Q: What does PBEsol give for the point defect Fe<sub>Ni</sub> in hafnium nickel silicide (HfNiSi<sub>2</sub>) (P4/nmm) (substituted fraction x = 1/8)?
A: The DOS near E<sub>F</sub> (about ±0.4 eV) is 0.569 states/eV per atom.

Task: estimate the PET-OMat-S+D3(BJ) (machine-learned potential) result for Cd<sub>2</sub>SSe (I-42d).
Answer: Hill shear modulus 15.23 GPa, Hill-averaged Young's modulus 41.76 GPa, single-crystal elastic constant C11 65.19 GPa, single-crystal elastic constant C12 48.38 GPa, single-crystal elastic constant C13 48.36 GPa and single-crystal elastic constant C33 64.98 GPa

Q: What does SOGGA give for the neutral point defect Va<sub>Zr</sub> (next to 2 Sc and 9 Zr) in Sc-Zr compound ScZr<sub>7</sub> (Immm) (Zr-rich case, periodic cell with 24 atoms) (remark: doubtful: it includes the strain energy of another functional's geometry)?
A: The E<sub>f</sub> is 2.13 eV.

Task: estimate the HISS result for the point defect Gd<sub>Ti</sub> in Ruddlesden-Popper Sr<sub>2</sub>TiO<sub>4</sub> (substituted fraction x = 1/5).
Answer: calculated widest DOS gap near the Fermi level E<sub>F</sub> 2.746 eV, calculated ε(lowest unoccupied) − ε(highest occupied) 1.917 eV, net spin magnetisation per cell 6 Bohr magnetons and maximum atom-resolved spin moment 6.656 Bohr magnetons
In experiments on undoped Sr2TiO4 (I4/mmm), the band gap is 3.52 eV (powder, 295 K, diffuse reflectance).

Task: estimate the HSE06 result for the neutral point defect Va<sub>As</sub> (next to 2 B and 2 Ga) in Ga<sub>3</sub>BN<sub>2</sub>As<sub>2</sub> (Cm) (32-atom cell, chemical potentials of the pure elements) (remark: doubtful: it includes the strain energy of another functional's geometry).
Answer: E<sub>f</sub> 2.73 eV

Q: What does PBEsol give for the V-Fe-Pb compound VFe<sub>2</sub>Pb<sub>3</sub> (Cmmm)?
A: The DOS near E<sub>F</sub> (about ±0.4 eV) is 0.894 states/eV per atom, the electron spin polarization in an energy window around E<sub>F</sub> is 8.34 % and the maximum atom-resolved spin moment is 2.141 Bohr magnetons.

Task: estimate the HISS result for Si substituting for As in a sheet of GeAsSe (1 in 12) (remark: doubtful: the k-mesh, or the interpolation on it, may be too coarse).
Answer: electron work function 5.46 eV

Q: What does r2SCAN give for the Sc-Co-Al compound Sc<sub>3</sub>CoAl<sub>5</sub> (Amm2)?
A: The unit cell dimension a is 4.241 Å, the b-axis lattice constant is 11.82 Å and the c lattice constant is 6.305 Å.

Q: What does HSE06 give for Cr2C (R-3m)?
A: The calculated band-gap energy is 0.00 eV.

Q: What does r2SCAN+rVV10 give for the neutral point defect Va<sub>Al</sub> in Sc-Mn-Al compound Sc<sub>2</sub>Mn<sub>3</sub>Al (R-3m) (24-atom cell, chemical potentials of the pure elements)?
A: The E<sub>f</sub> is 3.06 eV.

Task: estimate the HSE03 result for the (11-20) facet of La-Au-Sn compound LaAuSn (P6<sub>3</sub>mc) (t<sub>film</sub> = 9.5 Å) (remark: doubtful: it includes the strain energy of another functional's geometry).
Answer: γ<sub>surf</sub> 1.10 J/m²

Task: estimate the LDA result for the point defect Zn<sub>Cu</sub> in tetra-auricupride (AuCu) (substituted fraction x = 1/16).
Answer: DOS near E<sub>F</sub> (about ±0.4 eV) 0.294 states/eV per atom

Task: estimate the vdW-DF-cx result for the neutral point defect Va<sub>Nb</sub> in NbOCl<sub>2</sub>Br (C2) (30-atom cell, chemical potentials of the pure elements) (remark: doubtful: it includes the strain energy of another functional's geometry).
Answer: E<sub>f</sub> 10.30 eV

Q: What does HSE06 give for the neutral point defect Va<sub>Se</sub> (site 4 of 4) in cesium chromium selenide (CsCr<sub>5</sub>Se<sub>8</sub>) (C2/m) (28 atoms per supercell)?
A: The calculated widest DOS gap near the Fermi level E<sub>F</sub> is 0.366 eV, the calculated ε(lowest unoccupied) − ε(highest occupied) is 0.366 eV, the net spin magnetisation per cell is 32 Bohr magnetons and the maximum atom-resolved spin moment is 3.654 Bohr magnetons.

Q: What does SCAN+rVV10 give for the (001) facet of alpha-cristobalite SiO<sub>2</sub> (P4<sub>1</sub>2<sub>1</sub>2) (t<sub>film</sub> = 7.0 Å)?
A: The electron affinity χ is 4.27 eV.
In the lab, SiO2 (phase not stated) shows an electron affinity of 0.9 eV.

Task: estimate the HISS result for the point defect Sc<sub>Sr</sub> in tetragonal double perovskite Sr<sub>2</sub>ZnWO<sub>6</sub> (substituted fraction x = 1/6) (remark: doubtful: the cell's symmetry or starting geometry may have kept it from a lower structure).
Answer: calculated widest DOS gap near the Fermi level E<sub>F</sub> 4.125 eV

Q: What does HSE12 give for the point defect Fe<sub>Ni</sub> in Ba-Ni-Ga compound BaNiGa<sub>2</sub> (Cmcm) (substituted fraction x = 1/8) (remark: doubtful)?
A: The net spin magnetisation per cell is 2.541 Bohr magnetons.

Q: What does SevenNet-l3i5 (machine-learned potential) give for the neutral point defect O<sub>i</sub> in aluminum arsenide (AlAs) (Al-rich case, periodic cell with 32 atoms) (remark: doubtful)?
A: The E<sub>f</sub> is -1.42 eV.

Task: estimate the BEEF-vdW result for S substituting for Se (site 2 of 2) in Mg2Cd2Se3Te (C2) (1 in 12) (remark: doubtful: it includes the strain energy of another functional's geometry).
Answer: ΔE<sub>sub</sub> -0.24 eV

Task: estimate the OFR2 result for the (100) surface of Ag5Cu3 (I4mm) (9.9 Å film).
Answer: electron work function 4.24 eV

Q: What does PET-OMat-S (machine-learned potential) give for the Ta-Pt-Ni compound TaPt<sub>2</sub>Ni (Pmmn)?
A: The softest optical mode frequency at q = 0 (negative if unstable) is 78.38 1/cm.

Task: estimate the rVV10 result for a 2D form of niobium vanadium telluride (Nb<sub>3</sub>VTe<sub>8</sub>) (R-3m) (1-layer) (remark: not the ground state).
Answer: magnetization M 0.21 μB/atom

Q: What does SevenNet-0 (machine-learned potential) give for the neutral point defect Va<sub>O</sub> in LaPbSbO<sub>6</sub> (P312) (27-atom cell, chemical potentials of the pure elements)?
A: The E<sub>f</sub> is 2.23 eV.

Q: What does PET-OMat-S (machine-learned potential) give for zirconium selenide (ZrSe) (P6<sub>3</sub>/mmc)?
A: The bulk elastic modulus is 122 GPa.